First-principles data

1. LaAu2Ga2 (space group I4/mmm): WC density of states within about 0.2 eV of the Fermi energy 0.550 states/eV per atom
2. Al<sub>3</sub>BNP<sub>3</sub> (space group Cm, No. 8): hybrid DFT (HSE06) lowest optical phonon frequency at Γ (imaginary shown as negative) 116.2 cm-1
3. Ba3SrCu4Sb4 (space group C2/m): HISS formation energy referenced to the P63/mmc phases of BaCuSb and SrCuSb 4.493 meV/atom
4. ordered Mg<sub>0.4</sub>Zn<sub>0.6</sub>S<sub>0.6</sub>Se<sub>0.4</sub> (space group Cm, No. 8): DFT (PBEsol) average volume per atom 21.7 Å3/atom
5. Li<sub>3</sub>TaSe<sub>4</sub> (lithium tantalum selenide) (space group P-43m, No. 215): PBEsol+SOC (remark: doubtful) average electron effective mass 1.71 mₑ
6. MgPb2SnSeS3 (space group Pm): BLYP (remark: doubtful: this method may have relaxed the cell to another structure than the given one) average volume per atom 27.6 Å3/atom
7. CuAg<sub>2</sub>C<sub>3</sub>N<sub>3</sub>SeS<sub>2</sub> (space group Cm, No. 8): r²SCAN+D4 average electron effective mass 0.54 mₑ
8. ZrHfTiO (zirconium hafnium titanium oxide) (space group Immm, No. 71): hybrid DFT (HSE06) E<sub>f</sub> -1.45 eV/atom
9. ordered In<sub>0.4</sub>Ga<sub>0.2</sub>Al<sub>0.4</sub>As (space group I-4m2, No. 119): DFT (r2SCAN) average electron effective mass 0.07 mₑ
10. Cd2GeS4 (space group I-4): hybrid DFT (HSE06) theoretical band gap E<sub>g</sub> 2.79 eV
11. NaBiS<sub>2</sub> (sodium bismuth sulfide) (space group R-3m, No. 166): DFT (PBEsol) theoretical minimum direct band gap 1.652 eV [experimental value: NaBiS2 (alloy, Fm-3m): band gap = 1.4 eV (nanostructure, optical absorption)]
12. CdZn2PBr3 (space group Pm): hybrid DFT (HSE06) theoretical minimum direct band gap 2.569 eV
13. Mo-Cr compound MoCr<sub>7</sub> (space group I4/mmm, No. 139): DFT (r2SCAN) lattice constant a 4.068 Å, c-axis lattice parameter 11.52 Å, density 8.012 g cm⁻³, mean nearest-neighbor separation 2.476 Å, shortest Mo–neighbor distance in the first coordination shell 2.513 Å, maximum first-shell Mo–neighbour separation r<sub>max</sub> 2.513 Å
14. Li<sub>2</sub>AgAuS<sub>2</sub> (lithium silver gold sulfide) (space group C2/m, No. 12): hybrid DFT (HSE06) (remark: doubtful: it includes the strain energy of another functional's geometry) formation energy referenced to the Cmme phases of LiAgS and LiAuS -12.49 meV/atom
15. RbCdIrI3BrCl2 (space group P1): DFT (r2SCAN) max. Γ phonon freq. (computed cell) 307.8 cm-1, formation energy referenced to the C2 phases of RbCdIrBr<sub>4</sub>Cl<sub>2</sub> and RbCdIrI<sub>4</sub>Cl<sub>2</sub> -0.762 meV/atom
16. LN-type ZnTiO<sub>3</sub>, -3% biaxial strain parallel to (0001): hybrid DFT (HSE06) theoretical minimum direct band gap 4.540 eV [experimental value: unstrained ZnTiO3 (R-3): band gap = 3.1 eV]